We ran r2SCAN+rVV10 on Hf2PSe2 (R-3m) and found that its formation energy per atom is -1.50 eV/atom.
When Ti$_{2}$TaSn (Cmcm) is calculated with DFT (r2SCAN), the formation energy per atom is -0.30 eV/atom.
When NaSn4Se8 (R-3m) is calculated with r2SCAN+rVV10, the formation energy per atom is -0.54 eV/atom.
We ran DFT (r2SCAN) on RuSb$_{3}$O$_{7}$ (C2) and found that its formation energy per atom is -1.20 eV/atom.
We ran r2SCAN+rVV10 on PdPtTe (P2$_{1}$/m) (spin-unpolarized) and found that its formation energy per atom is -0.16 eV/atom.
As measured, TlCuSe2 (I-42d) has a formation enthalpy of -97.91 kJ/mol (298 K, EMF). When TlCuSe2 (I-42d) is calculated with r2SCAN+rVV10, the formation energy per atom is -0.28 eV/atom.
When VReBe$_{4}$ (F$\bar{4}$3m) is calculated with DFT (r2SCAN), the formation energy per atom is -0.46 eV/atom.
When mercury polonide (HgPo) (Fm$\bar{3}$m) is calculated with hybrid DFT (HSE06), the formation energy per atom is -0.01 eV/atom.
When LiCuAl$_{2}$S$_{4}$ (I$\bar{4}$) is calculated with DFT (r2SCAN), the formation energy per atom is -1.22 eV/atom.
When FeZn (P4/mmm) is calculated with DFT (r2SCAN), the formation energy per atom is -0.01 eV/atom.
When ZrTe$_{4}$ (P4/mcc) is calculated with DFT (r2SCAN), the formation energy per atom is -0.66 eV/atom.
We ran DFT (r2SCAN) on Mg2BiN (Cmcm) and found that its formation energy per atom is -0.55 eV/atom.
When Ti$_{2}$SnO$_{6}$ (Pnnm) is calculated with r2SCANh, the formation energy per atom is -2.84 eV/atom.
We ran DFT (r2SCAN) on NaAlP$_{2}$S$_{6}$ (Fdd2) and found that its formation energy per atom is -0.78 eV/atom.
We ran DFT (r2SCAN) on La$_{2}$SnSe (R$\bar{3}$m) and found that its formation energy per atom is -1.57 eV/atom.
When YHg (Pm$\bar{3}$m) is calculated with DFT (r2SCAN), the formation energy per atom is -0.59 eV/atom.
We ran DFT (r2SCAN) on wolfram (W) and found that its formation energy per atom is 0.00 eV/atom.
In experiments on AgInTe2 (I-42d), the formation enthalpy is -123 kJ/mol. When AgInTe2 (I-42d) is calculated with r2SCAN+rVV10, the formation energy per atom is -0.33 eV/atom.
We ran rev-vdW-DF2 on Ca2(CN2)F2 (P-3m1) and found that its formation energy per atom is -2.31 eV/atom.
We ran DFT (r2SCAN) on BaPd$_{2}$Sb$_{2}$ (P4/nmm) and found that its formation energy per atom is -0.87 eV/atom.
When scandium carbodiimide (Sc$_{2}$(CN$_{2}$)$_{3}$) (R$\bar{3}$c) is calculated with r2SCAN+rVV10, the formation energy per atom is -0.89 eV/atom.
When NiGaGe (F$\bar{4}$3m) is calculated with DFT (r2SCAN), the formation energy per atom is -0.27 eV/atom.
Experimentally, GeS2 (P21/c) has a formation enthalpy of -125 kJ/mol (at 298 K, by fluorine bomb calorimetry). We ran r2SCAN+rVV10 on β-germanium(IV) sulfide and found that its formation energy per atom is -0.39 eV/atom.
We ran r2SCAN+U+rVV10 on Cu$_{3}$(OH)$_{2}$F$_{4}$ (P2$_{1}$/c) and found that its formation energy per atom is -1.51 eV/atom.